DFT results

compound	space group	case	experimental value	method	remark	result
Sc2SeTe2	R-3m	-	-	HISS+SOC	-	computed bandgap 0.87 eV
tetragonal TaAuGa2	P4/mmm, no. 123	-	-	PBEsol	-	V/N 16.1 Å3/atom
orthorhombic Ta3W2Mo	Cmmm, no. 65	-	-	PET-MAD-S 1.6 (machine-learned potential)	-	lowest q = 0 optical phonon frequency ν_opt (minus sign if imaginary) 95.23 cm^-1
monoclinic In3Ga3Se4Te2	Cm, no. 8	-	-	rVV10	-	V/N 30.2 Å3/atom
tetragonal Ni5GaP	P4/mmm, no. 123	biaxially strained by -1% in the (100) plane	-	LDA	-	mean density of states in a window of roughly ±0.2 eV centred on E_F 0.169 states/eV per atom; strain energy 2.445 meV atom⁻¹; half-trace of the in-plane stress tensor (compression negative) -3.645 GPa
Al3P2As	Immm	-	-	PBEsol	-	ΔH_f -0.32 eV atom⁻¹
SrZnGe2O6	R-3	-	-	PBEsol+D3	-	V/N 13.2 Å3/atom
triclinic C6Al2Cl10N2S4	P-1, no. 2	-	-	rVV10	without LO-TO splitting	ω_max(Γ) 1488 cm^-1
monoclinic ordered Zr3Mo0.5W0.5N6	Cm, no. 8	+1% axial strain in the [010] direction	-	r2SCAN	-	longest Mo–neighbour distance in the first coordination sphere 1.884 Å; mean transverse normal strain -0.218 %
hexagonal MnFe	P6mm, no. 183	-	-	rSCAN	doubtful: it includes the strain energy of another functional's geometry	ΔH_f 0.19 eV atom⁻¹
MgZrF6	P4/mmm	+2.4% biaxial strain in the (001) plane, other dimensions held	-	PBEsol	-	strain energy 12.44 meV atom⁻¹; half-trace of the in-plane stress tensor (compression negative) 5.283 GPa
LaSc3As4Se4	Pm	+1.5% biaxial strain in the (010) plane	-	GW (G0W0 from r²SCAN)	-	computed min. direct gap 1.016 eV
triclinic C26H10N4Te4	P-1, no. 2	-	-	r²SCAN+rVV10	-	V/N 13.4 Å3/atom
rhombohedral Zr2Ti2Ru3N7	R3m, no. 160	(0001) plane strained biaxially by -1.5%, remaining dimensions unchanged	-	r2SCAN	doubtful	strain energy 10.90 meV atom⁻¹
Ga5Sb3Se3	Pmm2	-	-	BEEF-vdW	-	ΔH_f -0.33 eV atom⁻¹
orthorhombic ordered SrCaSi0.5Ge0.5	Imma, no. 74	biaxially strained by +3% in the (001) plane	-	GLLB-SC	-	computed bandgap 1.72 eV
orthorhombic C4H3F2N	Pbca, no. 61	1 GPa	-	r²SCAN+D3(BJ)	-	electron effective mass 0.64 m_0
rhombohedral ordered Cd0.5Hg0.5Se0.5Te0.5	R3m, no. 160	-	-	PBEsol	-	V/N 31.5 Å3/atom
trigonal VSn3Se8	P-3m1, no. 164	biaxially strained by -0.75% in the (0001) plane	-	PBEsol+DMFT	-	largest local d moment surviving at long times in the paramagnet 1.379 Bohr magnetons; max. instantaneous d moment 2.130 Bohr magnetons; QP mass enhancement 2.261
cubic Li2PbSn	F-43m, no. 216	-	-	SevenNet-0 (machine-learned potential)	doubtful: the cell is unstable against strain in DFT	elastic constant C11 23.15 GPa; elastic constant C12 34.86 GPa; elastic constant C44 6.33 GPa
orthorhombic CoC4N2H4Br2	Cmmm, no. 65	-	-	SCAN+rVV10	-	V/N 12.2 Å3/atom
hexagonal BaRh2Sn	P6_3/mmc, no. 194	biaxially strained by -2% in the (10-10) plane	-	r2SCAN	-	V/N 24.6 Å3/atom
tetragonal BaPdSiGe2	I4mm, no. 107	biaxially strained by +1.5% in the (001) plane	-	PBEsol	-	V/N 20.8 Å3/atom
monoclinic C5H11NO5	Cc, no. 9	2 GPa	C5H11NO5 (Cc) at ambient pressure: volume = 8.36 Å³/atom (122 K, diffraction)	HSE06+D3	-	V/N 7.5 Å3/atom